NaMnO2 (sodium manganese dioxide) in #13, -2.4% biaxial strain in (010), no Poisson relaxation
functional: SevenNet-l3i5+D3(BJ) (machine-learned potential)
strain energy: 10.74 meV per atom
mean in-plane normal stress in the tension-positive convention: -6.816 GPa

rock-salt cadmium selenide
functional: PET-OMAD-S (machine-learned potential)
volume per atom: 22 A^3/atom
measured: CdSe (P63mc): volume 28.05 Å³/atom (diffraction)

ReMoS4, ultrathin sheet, uniaxially strained by +1% along a shortest lattice vector
functional: DFT (PBEsol)
lowest q = 0 optical phonon frequency ν_opt (minus sign if imaginary): 107.1 1/cm

AgO4I in I-42m
functional: revPBE+D3(BJ)
bulk modulus B0: 35 GPa

ordered InP0.5Sb0.5 in #156, P3m1-ordered, unlike-pair fraction 25%
functional: HSE03
calculated band gap: 0.0 eV

Sn4CdPdY2 in #123
functional: PET-OMat-S (machine-learned potential)
GH: 18.69 GPa
VRH Young's modulus: 51.17 GPa
C11: 77.97 GPa
C12: 64.48 GPa
C13: 51.53 GPa
C33: 95.60 GPa

ordered In0.4Ga0.4Al0.2P in #8, (010) plane strained biaxially by +1%
functional: DFT (PBEsol)
maximum distance from P to its first-shell neighbors: 2.564 Å
εzz (z normal to the (010) plane): -0.611 %

FeMoWB2 in #65
functional: SevenNet-l3i5 (machine-learned potential)
GH: 108.4 GPa
VRH Young's modulus: 293.2 GPa